Calculated properties

- Ca2H3B5O11 [C2]: DFT (r2SCAN) V/N 9 Å3/atom
- Pd2AgSe4 [Fd-3m]: DFT (r2SCAN) V/N 22 Å3/atom
- InHg2Zr [P4/mmm]: DFT (r2SCAN) V/N 21 Å3/atom
- C15H18BrNO3 [P21]: r2SCAN+rVV10 V/N 9 Å3/atom
- Sc4Ru3Pt [R-3m]: DFT (r2SCAN) V/N 16 Å3/atom
- PdPt5Ag2 [I4/mmm]: DFT (r2SCAN) V/N 16 Å3/atom
- Al3RbP6O20 [C222_1]: DFT (r2SCAN) V/N 13 Å3/atom [experiment: volume 12.64 Å³/atom (diffraction)]
- La4GePS2 [P2/m]: r2SCAN+rVV10 V/N 27 Å3/atom
- SnIr3La2 [R-3m]: DFT (r2SCAN) V/N 20 Å3/atom
- Cs8At3Cl4 [C2/m]: r2SCAN+rVV10 V/N 54 Å3/atom
- CaBiTi(PO4)3 [R3c]: DFT (r2SCAN) V/N 13 Å3/atom
- MnB4 [Immm]: DFT (r2SCAN) V/N 7 Å3/atom [experiment: MnB4 (C2/m): volume 7.33 Å³/atom (diffraction)]
- Ba2Au6Ge [P-3m1]: DFT (r2SCAN) V/N 23 Å3/atom
- In5ZnMg8 [I-4]: DFT (r2SCAN) V/N 23 Å3/atom
- AlCoFe [P3m1]: DFT (r2SCAN) V/N 12 Å3/atom
- Zn4AuY5 [P4/mmm]: DFT (r2SCAN) V/N 23 Å3/atom
- BaSr6Bi3Fe3O16 [I4mm]: r2SCAN+U V/N 15 Å3/atom
- Ir3Rh2Mo4 [C2/m]: DFT (r2SCAN) V/N 15 Å3/atom
- NpSbSe4 [C2/m]: r2SCAN+rVV10 V/N 29 Å3/atom
- GaYNa2I6 [R3]: r2SCAN+rVV10 V/N 38 Å3/atom
- Ga2Co3Pr [P6/mmm]: DFT (r2SCAN) V/N 16 Å3/atom
- K2S2 [P63/mmc]: r2SCAN+rVV10 V/N 29 Å3/atom
- Tl4PbCl6 [R-3c]: r2SCAN+rVV10 V/N 31 Å3/atom
- UCu2Na2Se4 [C2/m]: DFT (r2SCAN) V/N 23 Å3/atom
- BaPt2GeBi [P2_1/m]: DFT (r2SCAN) V/N 23 Å3/atom
- AgTe2Se3 [Immm]: r2SCAN+rVV10 V/N 25 Å3/atom
- Sn2Al3AuCa3 [P-62m]: DFT (r2SCAN) V/N 23 Å3/atom
- GaAuY [P-6m2]: DFT (r2SCAN) V/N 21 Å3/atom
- Ti6As2O [C2/m]: DFT (r2SCAN) V/N 15 Å3/atom
- PuI2Cl6 [C2/c]: r2SCAN+rVV10 V/N 34 Å3/atom
- AuPdCaGe2 [I-4m2]: DFT (r2SCAN) V/N 20 Å3/atom
- Au7AgCa2 [P-4m2]: DFT (r2SCAN) V/N 21 Å3/atom